Calculated properties

Q: What does G0W0+BSE give for BaGeAs$_{2}$O$_{8}$ (No. 12)?
A: The ground-state direct-exciton binding energy is 0.977 eV, the energy of the first bright exciton is 5.620 eV and the 589 nm refractive index with excitonic contributions included is 1.746.

Task: estimate the vdW-DF-cx result for the yttrium scandium indium nitride YSc$_{2}$InN$_{4}$ (No. 47).
Answer: calculated direct band gap 0.728 eV

Task: estimate the rSCAN result for Mn2CoGa (F-43m) (+3.6% biaxial strain in the (001) plane).
Answer: N(E) within ~0.2 eV of E$_{F}$ 0.292 states/eV per atom, Fermi velocity averaged over the Fermi surface 5.683 10⁵ m/s, near-E$_{F}$ spin polarization 46.74 %, maximum site-projected spin moment 3.614 Bohr magnetons, elastic strain energy 8.254 meV/atom and average in-plane stress (σ$_{xx}$ + σ$_{yy}$)/2 (tensile > 0) 3.289 GPa

Task: estimate the HSE06 result for the niobium vanadium zinc carbide Nb$_{3}$VZn$_{2}$C$_{2}$ (No. 156).
Answer: N(E) within ~0.2 eV of E$_{F}$ 0.300 states/eV per atom

Q: What does r2SCAN give for KYS2 (P-3m1)?
A: The a-axis lattice constant is 4.008 Å, the c is 7.555 Å, the mass density is 3.035 g/cm3, the mean nearest-neighbour distance is 2.883 Å and the average distance d$_{avg}$ from S to the 3 nearest atoms is 2.766 Å.

Q: What does r2SCAN give for intermetallic Zn$_{4}$Al (No. 65)?
A: The N(E) within ~0.2 eV of E$_{F}$ is 0.248 states/eV per atom, the intraband plasma frequency ω$_{p}$ (isotropic average) is 7.000 eV and the orientation-averaged ρλ product is 11.88 10⁻¹⁶ Ω m².

In the lab, unstrained GaSb (zinc blende, F-43m) shows a highest zone-centre phonon of 225.6 cm⁻¹ (Raman scattering).
Q: What does N12 give for GaSb (gallium antimonide) (applied [001]–[110] shear of +2.4%) (remark: without LO-TO splitting)?
A: The maximum zone-center phonon frequency (no LO-TO splitting) is 221 cm-1.

Task: estimate the rVV10 result for ordered Cd$_{0.5}$Hg$_{0.5}$Se (No. 160).
Answer: N(E) within ~0.2 eV of E$_{F}$ 0.252 states/eV per atom and Fermi velocity averaged over the Fermi surface 1.998 10⁵ m/s

Experimentally, CuNb2O6 (phase not stated) has a band gap of 1.9 eV (powder, p-type, solution combustion synthesis, calcined at 600 C).
Q: What does PBEsol+DMFT give for CuNb$_{2}$O$_{6}$ (copper niobate) (No. 2) (remark: not the ground state)?
A: The calculated E$_{g}$ is 2.5 eV.

Q: What does PBEsol give for intermetallic BaSr$_{3}$Zn$_{4}$In$_{4}$ (No. 6) (remark: without LO-TO splitting)?
A: The maximum zone-center phonon frequency (no LO-TO splitting) is 156 cm-1.

Task: estimate the vdW-DF3-opt1 result for intermetallic RhNiAl$_{2}$ (No. 123).
Answer: N(E) within ~0.2 eV of E$_{F}$ 0.419 states/eV per atom, Fermi velocity averaged over the Fermi surface 4.829 10⁵ m/s, intraband plasma frequency ω$_{p}$ (isotropic average) 5.317 eV, free-carrier plasma energy in the ab plane 5.370 eV, c-axis Drude plasma frequency 5.210 eV and orientation-averaged ρλ product 11.09 10⁻¹⁶ Ω m²

Q: What does rev-vdW-DF2 give for the lead tin iodide Pb$_{2}$SnI$_{6}$ (No. 166)?
A: The calculated direct band gap is 1.915 eV.

Task: estimate the PBEsol result for intermetallic BaAlCu$_{2}$ (No. 160) (keeping the BaMgCu$_{2}$ lattice).
Answer: in-plane ρλ product 10.90 10⁻¹⁶ Ω m² and c-axis resistivity–mean free path product 31.15 10⁻¹⁶ Ω m²

Q: What does r2SCAN+D3(BJ)-ATM give for ordered CdS$_{0.25}$Te$_{0.75}$ (No. 25)?
A: The calculated direct band gap is 0.970 eV.

Q: What does PBEsol give for the sodium manganese tin chloride Na$_{2}$MnSnCl$_{6}$ (No. 146)?
A: The Debye temperature from elastic constants is 219.9 K.

Q: What does PBEsol give for Ga$_{5}$N$_{2}$P$_{2}$As (No. 44) (remark: without LO-TO splitting)?
A: The maximum zone-center phonon frequency (no LO-TO splitting) is 497 cm-1.

Task: estimate the r2SCAN0 result for InAlPSb (No. 160).
Answer: calculated E$_{g}$ 1.2 eV

Task: estimate the MACE-MPA-0 (machine-learned potential) result for Ga2S2Te (I41md) (+0.75% biaxial strain in the (110) plane).
Answer: elastic strain energy 0.487 meV/atom and average in-plane stress (σ$_{xx}$ + σ$_{yy}$)/2 (tensile > 0) 0.372 GPa

Task: estimate the mTASK result for Hf4TaW3Si4 (I-42m) (-2.25% biaxial strain in the (001) plane) (remark: doubtful).
Answer: N(E) within ~0.4 eV of E$_{F}$ 0.375 states/eV per atom

Task: estimate the DD-r2SCANH+SOC result for Sr$_{3}$Ga$_{3}$Ge$_{2}$SbO$_{14}$ (No. 150).
Answer: calculated E$_{g}$ 6.7 eV

Task: estimate the PBEsol result for YGaAl2N4 (Cm).
Answer: atomic volume 12 Å3/atom

Task: estimate the rVV10 result for Sn$_{3}$S$_{5}$Se (No. 156) (keeping the V$_{3}$S$_{5}$Se lattice) (remark: without LO-TO splitting).
Answer: maximum zone-center phonon frequency (no LO-TO splitting) 333 cm-1

Q: What does PET-MAD-S 1.6+D3(BJ) (machine-learned potential) give for Sn$_{3}$S$_{4}$Se$_{2}$ (No. 12) (uniaxially strained by -1.5% along [010])?
A: The elastic strain energy is 1.734 meV/atom and the uniaxial stress (tension positive) is -1.588 GPa.

Task: estimate the r2SCAN result for the calcium ruthenium oxide CaRu$_{2}$O$_{6}$ (No. 162).
Answer: Voigt–Reuss–Hill shear modulus 45.50 GPa, Hill Young's modulus E$_{H}$ 119.8 GPa, c$_{11}$ 242.5 GPa, c$_{12}$ 144.1 GPa, c$_{13}$ 65.38 GPa and c$_{33}$ 98.65 GPa